- Al3Ag2Co2 [Cm]: EAM (force field) (remark: doubtful: it relaxed to a cell whose proportions differ from the given one's by over 8%) lowest optical phonon at the zone centre (negative if imaginary) 91.19 cm⁻¹
- AlGa3O6 [R3]: PBEsol energy of formation -2.3 eV/atom
- β-Ge3N4 [P63/m], (0001) surface, 4.6 Å film: PBE+D3(BJ) (remark: doubtful: it includes the strain energy of another functional's geometry) surface energy 2.2 J/m2
- Ti2HfN3 [P-3m1]: MACE-MPA-0 (machine-learned potential) energy of formation -1.8 eV/atom
- Mo4Te3S5 [Cm]: PET-OMat-S+D3(BJ) (machine-learned potential) shear modulus (Hill average) 33.50 GPa, Young's modulus (Hill average) 83.93 GPa, Poisson's ratio (Hill average) 0.253
- Ni2MnPt2CoFe2 [C2/m]: RPBE (remark: doubtful: it includes the strain energy of another functional's geometry) energy of mixing from Fe2CoPt2Ni3 and Fe2CoPt2Mn3 in the C2/m structure -52.46 meV/atom
- KHF2 [I4/mcm]: PBE+D3 volume 14 Å³/atom; vs measured: volume = 13.68 Å³/atom (diffraction)
- diamond-cubic Ge, (110) surface, 4.0 Å film, hydrogen-capped: PBEsol ionization energy 4.9 eV
- CdMg2O3 [Immm], (010) surface, 4.5 Å film: PBE mean distance to the nearest neighbour 2.169 Å, distance between the film's outermost nuclei 2.571 Å, shortest distance between two atoms 2.120 Å
- Sc3Sb3SeS2Te6, sheet: r2SCAN (remark: doubtful) ionization energy 4.2 eV
- LaBa2SbO6 [R-3], neutral antimony antisite on the lanthanum site, 40-atom cell: HSE06 computed widest gap near the Fermi level 3.753 eV, computed gap between filled and empty levels 3.753 eV
- CdI2-type HfSe2, nanosheet, 2 layers: PBE+D3(BJ) mean distance to the nearest neighbour 2.672 Å, height between the outermost atoms 9.285 Å, mean spacing of the layers 6.108 Å
- Re3Ni [P63/mmc], (0001) surface, 8.7 Å film: PBE density of states within about 0.2 eV of the Fermi level 0.622 states/eV per atom
- MgTaNbO6 [P-421m], (001) surface, 9.2 Å film: PBEsol ionization energy 7.6 eV
- PdPtFe2 [Pmmm]: PBE net moment 1.6 μB/atom
- CdZn4Mg3S8 [Pm]: PET-OMAD-S+D3(BJ) (machine-learned potential) bulk modulus 70 GPa